Simulation summary

Compound; Symmetry; lab value; Theory; Theoretical smallest direct band-gap energy E_g,dir [eV]
KPb2Br5; I4/mcm; KPb2Br5 (monoclinic, P21/c): optical gap 3.46 eV (optical absorption edge); r2SCAN+rVV10; 3.38